Computed values

According to r²SCAN, antiperovskite InNSc3 (+1% strain applied along the [001] axis) has a mean atomic volume of 17.9 Å³/atom. In experiments on unstrained InNSc3 (Pm-3m), the volume is 17.60 Å³/atom (diffraction).
According to PET-OMat-S (machine-learned potential), Cu2HgSnS4 in I-42m (-3% biaxial strain in the (001) plane) has a mean atomic volume of 21.4 Å³/atom.
According to PET-OMat-S (machine-learned potential), the Fe-Co-Pd compound FeCo5Pd in #160 (-0.8% strain applied along the [11-20] axis) has a mean atomic volume of 11.7 Å³/atom.
According to PET-OMat-S (machine-learned potential), gallium scandium nitride (GaSc4N5) in #166 has a mean atomic volume of 11.2 Å³/atom.
At the r²SCAN level, strontium manganese iron oxide (Sr3Mn2FeO9) in #156 shows a mean atomic volume of 11.1 Å³/atom.
According to HSE06+D3, BCl5GeH3NSi in #11 (under 3 GPa) has a mean atomic volume of 17.1 Å³/atom.
At the SevenNet-l3i5 (machine-learned potential) level, the Co-Pt-Pd-Ni compound CoPtPdNi5 in #123 (-0.5% strain applied along the [110] axis) shows a mean atomic volume of 12.2 Å³/atom.
According to SOGGA11, Ga5N4Sb in #160 has a mean atomic volume of 14.1 Å³/atom.